compound  space group  case  theory  remark  result  experiment
B$_3$O$_4$Cl  P2$_1$, no. 4  -  r2SCAN+rVV10  -  ρ$_{calc}$ 1.93 g/cc; energy above the convex hull of competing phases 37 meV per atom; cohesive energy 6.26 eV/atom  -
Nb$_2$V$_2$IrAl  Cmcm, no. 63  -  r2SCAN  -  ρ$_{calc}$ 9.17 g/cc; energy above the convex hull of competing phases 32 meV per atom; cohesive energy 5.97 eV/atom; density of states at the Fermi energy 0.62 per eV per atom  -
Rb$_3$GdCu$_2$S$_4$  R$\bar{3}$m, no. 166  -  r2SCAN  -  volume per atom 25.1 Å^3/atom  -
ZrS$_4$  P4/nbm, no. 125  -  HSEsol  -  volume per atom 20.2 Å^3/atom  -
CsZr5As3  Cmcm  -  r2SCAN  -  largest local moment 0.21 μ_B; magnetization 0.01 T; abs(P(E$_F$)) 26 %  -
layered lithium manganese(III) oxide  -  -  r2SCAN+U+rVV10  -  volume per atom 9.1 Å^3/atom  LiMnO2 (Pmmn): volume = 9.24 Å³/atom (diffraction)
paraelectric barium monoaluminate  -  -  r2SCAN  -  ρ$_{calc}$ 4.06 g/cc; energy above the convex hull of competing phases -21 meV per atom; cohesive energy 6.26 eV/atom  BaAl2O4 (P63): density = 3.99 g/cm³
SrSO$_4$ (strontium sulfate)  I4$_1$/a, no. 88  -  PBE  -  theoretical bandgap 5.72 eV  -
LaPdSn  Imm2, no. 44  -  r2SCAN  -  formation energy from the elements -0.98 eV/atom  -
Sc$_2$TiFeRh$_4$B$_2$  P4/mbm, no. 127  -  r2SCAN  the magnetic order is undecided  largest local moment 0.62 μ_B; magnetization 0.03 T; abs(P(E$_F$)) 0.0 %; energy advantage of parallel spin alignment over the best alternative arrangement 2 meV per magnetic atom  -
orthorhombic magnesium silicon nitride  Pna2$_1$, no. 33  -  r2SCAN, under hydrostatic pressure  -  bulk modulus under hydrostatic pressure 186 GPa  -
HfFeP  P$\bar{6}$2m, no. 189  -  r2SCAN  -  largest local moment 1.99 μ_B; magnetization 0.00 T; abs(P(E$_F$)) 0.0 %; energy advantage of parallel spin alignment over the best alternative arrangement -65 meV per magnetic atom  -
CsMn4As3  P4/mmm  -  r2SCAN  -  rigidity modulus 23 GPa; elastic modulus (E) 57 GPa  -
Ba$_2$Mn$_3$As$_4$  Ibam, no. 72  -  r2SCAN  -  largest local moment 3.86 μ_B; magnetization 0.00 T; abs(P(E$_F$)) 0.0 %; energy advantage of parallel spin alignment over the best alternative arrangement -117 meV per magnetic atom  -
HfTaN3  Pnma  -  HSE06  -  theoretical bandgap 0.00 eV  -
MgCrO$_4$ (magnesium chromate)  Cmcm, no. 63  -  r2SCAN+U  -  volume per atom 12.1 Å^3/atom  volume = 11.78 Å³/atom (diffraction)
PON  R32  -  PBE  -  volume per atom 17.4 Å^3/atom  -
SiOS  Pm, no. 6  -  HSE06  -  theoretical direct band gap 4.57 eV  -
ordered HgTe$_{0.5}$S$_{0.5}$  P3$_2$21, no. 154  -  HSE06  -  theoretical direct band gap 1.37 eV  -
BaTiSe$_3$ (barium titanium selenide)  P6$_3$mc, no. 186  -  HSEsol  -  theoretical bandgap 0.17 eV  BaTiSe3 (P31c): band gap = 0.2 eV (lowest absorption edge in polarised infrared transmission)
LiAg$_2$VO$_4$  C2/c, no. 15  -  HSE06  -  theoretical bandgap 2.50 eV  -
HfIrSn  F$\bar{4}$3m, no. 216  -  r2SCAN  -  net spin moment 0.00 μB/atom  -
CuMn4Cr3F20  P-1  -  r2SCAN+U  -  volume per atom 12.7 Å^3/atom  -
TlHgSeS  C2, no. 5  -  r2SCAN+rVV10  -  formation energy from the elements -0.27 eV/atom  -
CsTaSe3  P63mc  -  HSE06  -  theoretical bandgap 0.52 eV  -
Bi$_2$O$_3$ (bismuth trioxide)  P$\bar{3}$m1, no. 164  -  r2SCAN+rVV10  -  ρ$_{calc}$ 10.22 g/cc; energy above the convex hull of competing phases 89 meV per atom; cohesive energy 3.98 eV/atom  Bi2O3 (P21/c): cohesive energy = 3.61 eV per atom (heats of formation); Bi2O3 (monoclinic, P21/c): density = 9200 kg/m³
KAuO  Cmcm, no. 63  -  r2SCAN+rVV10  -  ρ$_{calc}$ 6.78 g/cc; cohesive energy 3.40 eV/atom  -
Rb$_4$Pb$_2$Ti$_3$O$_7$  P$\bar{1}$, no. 2  NSP calculation  r2SCAN+rVV10  -  formation energy from the elements -2.36 eV/atom  -
K$_2$AgFeI$_6$  P2$_1$/c, no. 14  -  r2SCAN+rVV10  -  volume per atom 34.4 Å^3/atom  -
GeAs (germanium arsenide)  P3m1, no. 156  -  r2SCAN+D4  -  volume per atom 23.6 Å^3/atom  -
CuMoI$_4$  Pmc2$_1$, no. 26  -  HSE06+D3  -  formation energy from the elements -0.23 eV/atom  -
LiFe6PdN2  Immm  -  r2SCAN  -  volume per atom 11.1 Å^3/atom  -